First-principles data

crystal & space group & system & measured & functional & V/N [Å3/atom] \\
\hline
L12 Ir$_3$Ti & Pm$\bar{3}$m & at p = 2 GPa & Ir3Ti (Pm-3m) at ambient pressure: volume 14.36 Å³/atom (diffraction) & MS-B86bl & 14.0 \\